Computed values

Compound & Symmetry & System & Method & Remark & Result & experiment \\
\hline
GaScO3 & Cm & neutral O vacancy (next to 1 Ga and 3 Sc), 30-atom cell & PBE0+D3(BJ)-ATM & - & calculated largest energy gap near the Fermi level 3.618 eV; calculated energy separation between the highest filled and lowest empty states 3.618 eV & - \\
trigonal Be$_{3}$Cd$_{3}$S$_{5}$Se & No. 156 & neutral S-site vacancy ($\mathrm{V_{S}}$) (site 3 of 5), periodic cell with 36 atoms & mBJ & doubtful & calculated largest energy gap near the Fermi level 1.156 eV & - \\
triclinic MnCuO$_{2}$ & No. 2 & Li-for-Cu substitution ($\mathrm{Li_{Cu}}$), 1 of 8 replaced & WC & - & calculated largest energy gap near the Fermi level 0.438 eV; calculated energy separation between the highest filled and lowest empty states 0.438 eV & - \\
MgZnO2 & P3m1 & neutral Zn vacancy, under +2% of biaxial strain in the (0001) plane, 36-atom cell & HSE06+D3(BJ)-ATM & - & calculated largest energy gap near the Fermi level 2.916 eV; calculated energy separation between the highest filled and lowest empty states 0.000 eV; net μ$_{spin}$ per cell 2 Bohr magnetons; largest local spin magnetic moment μ$_{spin}$ 0.336 Bohr magnetons & MgZnO2 (alloy, P63mc): band gap 4.5 eV (film) \\
Ga6Se5S & - & As substituting for Se (site 5 of 5) in a sheet, 1 in 15 & DFT (PBE) & - & calculated largest energy gap near the Fermi level 1.357 eV; calculated energy separation between the highest filled and lowest empty states 0.134 eV & - \\
rhombohedral AlInPSb & No. 160 & neutral P-site vacancy ($\mathrm{V_{P}}$), periodic cell with 28 atoms & DFT (PBE) & doubtful & calculated largest energy gap near the Fermi level 0.265 eV & - \\
orthorhombic ordered SnS$_{1.5}$Se$_{0.5}$ & No. 46 & - & HSE06@PBE & - & calculated largest energy gap near the Fermi level 1.518 eV; calculated energy separation between the highest filled and lowest empty states 1.518 eV & - \\
WMo3S4Se4 & Cm & - & GFN1-xTB (tight binding) & doubtful: it relaxed to a cell whose proportions differ from the given one's by over 8% & calculated largest energy gap near the Fermi level 1.109 eV; calculated energy separation between the highest filled and lowest empty states 1.109 eV & - \\
monoclinic Al$_{2}$Ga$_{3}$In$_{3}$N$_{8}$ & No. 8 & neutral In-site vacancy ($\mathrm{V_{In}}$) (site 3 of 3), periodic cell with 32 atoms & HSE06 hybrid DFT & doubtful & calculated largest energy gap near the Fermi level 1.137 eV & - \\
4H-ZnS & No. 186 & Se-for-S substitution ($\mathrm{Se_{S}}$) (site 2 of 2), 1 of 16 replaced & DFT (PBEsol) & - & calculated largest energy gap near the Fermi level 2.023 eV; calculated energy separation between the highest filled and lowest empty states 2.023 eV & undoped ZnS (4H, P63mc): band gap 3.85 eV \\
trigonal ordered Ge$_{0.75}$Si$_{0.25}$ & No. 156 & neutral Ge-on-Si antisite defect ($\mathrm{Ge_{Si}}$) (site 2 of 2), periodic cell with 32 atoms & HSE06@PBE & - & calculated largest energy gap near the Fermi level 0.755 eV; calculated energy separation between the highest filled and lowest empty states 0.755 eV & - \\
orthorhombic ordered Hf$_{0.5}$Ti$_{0.5}$O$_{2}$ & No. 18 & - & DFT-LDA & - & calculated largest energy gap near the Fermi level 2.634 eV; calculated energy separation between the highest filled and lowest empty states 2.634 eV & Hf0.5Ti0.5O2 (orthorhombic, Pbcn): optical gap 3.42 eV (nanostructure, nanocrystalline sputtered film, allowed indirect transition, optical transmission) \\
1T-SnSSe & - & As-for-Se substitution ($\mathrm{As_{Se}}$), 11.1% As doping & r²SCAN+rVV10 & - & calculated largest energy gap near the Fermi level 0.555 eV; calculated energy separation between the highest filled and lowest empty states 0.000 eV & SnSSe (alloy, P-3m1): band gap 1.59 eV (nanostructure, diffuse reflectance) \\
monoclinic NaRbH$_{2}$O$_{2}$ & No. 6 & - & HSE06@PBE & - & calculated largest energy gap near the Fermi level 4.340 eV; calculated energy separation between the highest filled and lowest empty states 4.340 eV & - \\
wurtzite SiC & - & - & PBEsol+D3 & - & calculated largest energy gap near the Fermi level 2.124 eV; calculated energy separation between the highest filled and lowest empty states 2.124 eV & band gap 3.3 eV (2H) \\
K2Ag2SeTe & P4mm & neutral K vacancy (next to 4 Ag, 4 Se and 1 Te), 24-atom cell & DFT (PBE) & - & calculated largest energy gap near the Fermi level 0.744 eV; calculated energy separation between the highest filled and lowest empty states 0.000 eV & - \\